Calculated properties

Compound  Space group  Case  Theory  Remark  Result  measured
magnesite (MgCO$_{3}$)  R$\bar{3}$c  -  HSE06@PBE  -  calculated maximum bandgap in the neighbourhood of the Fermi energy 7.248 eV; calculated highest occupied to lowest unoccupied eigenvalue gap 7.248 eV  -
Sr2SnS4  Ama2  neutral Sr vacancy (7-fold site), 28-atom cell  HSE06@PBE  -  calculated maximum bandgap in the neighbourhood of the Fermi energy 2.604 eV; calculated highest occupied to lowest unoccupied eigenvalue gap 2.604 eV  -
ordered Sn$_{0.1}$Si$_{0.9}$  Cm  -  DFT (r2SCAN)  -  calculated maximum bandgap in the neighbourhood of the Fermi energy 0.635 eV; calculated highest occupied to lowest unoccupied eigenvalue gap 0.635 eV  -
Sn2GeSe6  -  neutral Sn-on-Se antisite (next to 1 Ge and 2 Sn) in a sheet, 27-atom cell  HSEsol  -  calculated maximum bandgap in the neighbourhood of the Fermi energy 0.771 eV; calculated highest occupied to lowest unoccupied eigenvalue gap 0.407 eV  -
calcite (CaCO$_{3}$)  -  -  MS2  -  calculated maximum bandgap in the neighbourhood of the Fermi energy 5.659 eV; calculated highest occupied to lowest unoccupied eigenvalue gap 5.659 eV  -
WMoSeTe$_{3}$  P3m1  neutral O interstitial, 24-atom cell  DFT (PBE)  -  calculated maximum bandgap in the neighbourhood of the Fermi energy 0.391 eV; calculated highest occupied to lowest unoccupied eigenvalue gap 0.391 eV  -
ordered Sn$_{0.75}$Ge$_{0.25}$O$_{2}$  Cmmm  vanadium at the Sn position (site 1 of 2), 1 in 6  DFT (PBE)  doubtful  calculated maximum bandgap in the neighbourhood of the Fermi energy 0.801 eV  -
Rb$_{4}$HCl$_{3}$  P4/mmm  F at the Cl position (site 1 of 2), 1 in 12  DFT (PBEsol)  -  calculated maximum bandgap in the neighbourhood of the Fermi energy 3.128 eV; calculated highest occupied to lowest unoccupied eigenvalue gap 3.128 eV  -
ZnSiN$_{2}$  R3m  C at the N position (next to 1 Si), under -1.2% of biaxial strain in the (0001) plane (on the ordered crystal's own axes), 1 in 14  DFT (PBEsol)  -  calculated maximum bandgap in the neighbourhood of the Fermi energy 0.417 eV; calculated highest occupied to lowest unoccupied eigenvalue gap 0.000 eV  -
MgCdGa$_{4}$O$_{8}$  F$\bar{4}$3m  -  HSE06@PBE  -  calculated maximum bandgap in the neighbourhood of the Fermi energy 3.886 eV; calculated highest occupied to lowest unoccupied eigenvalue gap 3.886 eV  -
orthorhombic MgSiN2  Pna21  -  DFT-LDA  -  calculated maximum bandgap in the neighbourhood of the Fermi energy 4.224 eV; calculated highest occupied to lowest unoccupied eigenvalue gap 4.224 eV  band gap 5.6 eV (X-ray emission and absorption)
ordered Si$_{0.5}$Ge$_{2.5}$N$_{4}$  Pm  Ce at the Ge position (site 3 of 5), 20% Ce  r2SCANh  -  calculated maximum bandgap in the neighbourhood of the Fermi energy 2.533 eV; calculated highest occupied to lowest unoccupied eigenvalue gap 2.533 eV  -
o-HfO$_{2}$  Pca2$_{1}$  Zr at the Hf position, 25% Zr  HSE03  -  calculated maximum bandgap in the neighbourhood of the Fermi energy 5.401 eV; calculated highest occupied to lowest unoccupied eigenvalue gap 5.401 eV  undoped HfO2 (monoclinic, P21/c): band gap 5.8 eV
ScGe2NbO8  I-4  neutral Ge vacancy (site 1 of 2), 24-atom cell  PBE0  doubtful  calculated maximum bandgap in the neighbourhood of the Fermi energy 2.775 eV  -
MgMnTe$_{2}$  P$\bar{4}$m2  In at the Mg position, 1 in 8  hybrid DFT (HSE06)  -  calculated maximum bandgap in the neighbourhood of the Fermi energy 1.550 eV; calculated highest occupied to lowest unoccupied eigenvalue gap 0.338 eV; maximum site-projected spin moment 4.422 μ_B  -
Zn2SSe  P-4m2  neutral Se-on-S antisite, 32-atom cell  HSE06@PBE  -  calculated maximum bandgap in the neighbourhood of the Fermi energy 2.519 eV; calculated highest occupied to lowest unoccupied eigenvalue gap 2.519 eV  -
B2Al3P4As  R3m  -  HSE03  -  calculated maximum bandgap in the neighbourhood of the Fermi energy 0.984 eV; calculated highest occupied to lowest unoccupied eigenvalue gap 0.984 eV  -
CdMnTi2O6  Pc  neutral Ti-on-Cd antisite, 40-atom cell  DFT (PBEsol)  not the ground state; doubtful: the moment doesn't fit the electron count, so bands are partly filled on this k-mesh  calculated maximum bandgap in the neighbourhood of the Fermi energy 0.992 eV; calculated highest occupied to lowest unoccupied eigenvalue gap 0.000 eV  -
cubic SrTiO$_{3}$  -  -  B3LYP  -  calculated maximum bandgap in the neighbourhood of the Fermi energy 3.599 eV; calculated highest occupied to lowest unoccupied eigenvalue gap 3.599 eV  band gap 3.3 eV (perovskite)
MgZn$_{2}$In$_{2}$O$_{6}$  R3m  N at the O position (next to 1 In and 3 Zn), 5.56% N  DFT (PBEsol)  -  calculated maximum bandgap in the neighbourhood of the Fermi energy 0.904 eV; calculated highest occupied to lowest unoccupied eigenvalue gap 0.000 eV  -
ordered Si$_{0.5}$Ge$_{0.5}$  R$\bar{3}$m  Mg at the Ge position, 1 in 14  DFT (r2SCAN)  -  calculated maximum bandgap in the neighbourhood of the Fermi energy 0.291 eV; calculated highest occupied to lowest unoccupied eigenvalue gap 0.000 eV  Si0.5Ge0.5 (alloy, amorphous): optical gap 1.45 eV (film, hydrogenated a-Si,Ge:H, about 50 at.% Ge, glow discharge, Tauc plot)
GeSi$_{2}$N$_{4}$  Cc  -  DFT (PBE)  -  calculated maximum bandgap in the neighbourhood of the Fermi energy 3.219 eV; calculated highest occupied to lowest unoccupied eigenvalue gap 3.219 eV  -
Cd$_{3}$Zn$_{3}$S$_{4}$Se$_{2}$  P3m1  neutral Zn vacancy defect (site 3 of 3), 36-atom cell  DFT (PBEsol)  doubtful: the moment doesn't fit the electron count, so bands are partly filled on this k-mesh  calculated maximum bandgap in the neighbourhood of the Fermi energy 0.744 eV; calculated highest occupied to lowest unoccupied eigenvalue gap 0.000 eV  -
Ba$_{2}$LaNbO$_{6}$  C2/m  -  DFT (PBEsol)  -  calculated maximum bandgap in the neighbourhood of the Fermi energy 3.123 eV; calculated highest occupied to lowest unoccupied eigenvalue gap 3.123 eV  -